CAtN (R3m), on the lattice of CIN
functional: rVV10
hole effective mass (harmonic mean over directions): 1.177 m_0

YAB (YAl3B4O12) (R32), under 16 GPa
functional: HSE06
remark: doubtful
hole effective mass (harmonic mean over directions): 5.610 m_0

Ag3AsO3 (R3c)
functional: r2SCAN
hole effective mass (harmonic mean over directions): 1.091 m_0

21H-carborundum (P3m1), +1% equibiaxial strain in (0001)
functional: PBEsol
hole effective mass (harmonic mean over directions): 0.575 m_0
E(ε) − E(0): 3.758 meV atom⁻¹
mean in-plane normal stress in the tension-positive convention: 5.716 GPa
expt.: unstrained SiC (phase not stated): hole mass = 1 m_e (mean value)

InGaO3 (C2/c)
functional: PBEsol
remark: doubtful
hole effective mass (harmonic mean over directions): 2.320 m_0

BiCrBr6 (C2)
functional: LDA
hole effective mass (harmonic mean over directions): 2.445 m_0
highest spin magnetic moment among all atomic sites: 2.889 Bohr magnetons

rhombohedral molybdenum(IV) sulfide, [1-100], [0001] shear strain component = +3%
functional: v2-sregTM
hole effective mass (harmonic mean over directions): 0.791 m_0
expt.: unstrained MoS2 (2H, P63/mmc): hole mass = 0.8 m_e (in the basal plane, 20 K, ARPES)

Cs2CuAuC4 (P4/mmm)
functional: BEEF-vdW
remark: doubtful
hole effective mass (harmonic mean over directions): 0.955 m_0

K2MnCl4Br2 (I4/mmm), under uniaxial strain of +2.4% in the [001] direction, other dimensions fixed
functional: PBEsol
remark: doubtful
hole effective mass (harmonic mean over directions): 1.255 m_0

cubic CsPbBr3 (Pm-3m)
functional: TASK
hole effective mass (harmonic mean over directions): 0.187 m_0
expt.: CsPbBr3 (Pnma): hole mass = 0.24 m_e (single crystal, angle-resolved photoelectron spectroscopy)

In4GaBN6 (P3)
functional: PBEsol
remark: doubtful: the gap is so narrow that the bands may be inverted
hole effective mass (harmonic mean over directions): 0.153 m_0

ScBiSe3 (P21/m)
functional: LDA
hole effective mass (harmonic mean over directions): 0.420 m_0